Calculated properties

crystal	space group	functional	volume [Å³/atom]	measured
C54 titanium digermanide	-	PET-OMAD-S (machine-learned potential)	15.5	volume = 15.97 Å³/atom (diffraction)
Sn₂CSi₅	Cm	DFT (PBE)	21.1	-